First-principles data

Calculations on an atomically thin sheet of HfS8Sn3 with HSE06@PBE yield a calculated electronic band gap of 1.71 eV.

Calculations on Pd2AuLi in Fm-3m with vdW-DF-cx yield a V/N of 15.1 Å³ per atom.

Calculations on SiGe in C2/c with Tersoff (force field) yield a ΔE relative to the Pmma configuration of -1.444 meV atom⁻¹.

With SevenNet-0 (machine-learned potential), we obtain for HfZr2TaO8 in P-4m2 a V/N of 11.4 Å³ per atom.

Calculations on w-AlN (+0.5% biaxial strain parallel to (0001)) with PBE yield an E_strain of 0.750 meV atom⁻¹ and an average of the two in-plane principal stresses (tension taken as positive) of 2.186 GPa.

Calculations on B3InP4 in P-4m2 with PBE yield a calculated electronic band gap of 0.00 eV.

Calculations on ScTaNb2Mn2 in Imm2 (-2% biaxial strain in the (001) plane) with PBE yield a calculated electronic band gap of 0.00 eV.

Calculations on CoNi4Si10 in I4/mmm (-1% uniaxial strain along [100]) with GFN1-xTB (tight binding) yield an E_strain of 0.452 meV atom⁻¹ and a uniaxial stress (tension positive) of -0.675 GPa.

Calculations on RhCu2Al6 in C2/m (at 15 GPa) with PET-OMat-S (machine-learned potential) yield a V/N of 14.8 Å³ per atom.

Calculations on 2H-CSi in P63mc, #186 with PBE yield a V/N of 10.4 Å³ per atom. In the lab, CSi (P63mc) shows a volume of 10.34 Å³/atom (diffraction).

Calculations on CoIr2NiSi4 in Pm, #6 (pressure: 8 GPa) with MACE-MPA-0 (machine-learned potential) yield a V/N of 12.8 Å³ per atom.

With PBEsol, we obtain for CuTaS3 in Pnma (-2% biaxial strain in the (001) plane) (remark: doubtful: the gap is so narrow that the bands may be crossed or inverted) a calculated electronic band gap of 0.13 eV. In the lab, CuTaS3 (Pnma) shows an optical gap of 1.0 eV (roughly, at an unstated temperature, by diffuse reflectance, on a powder).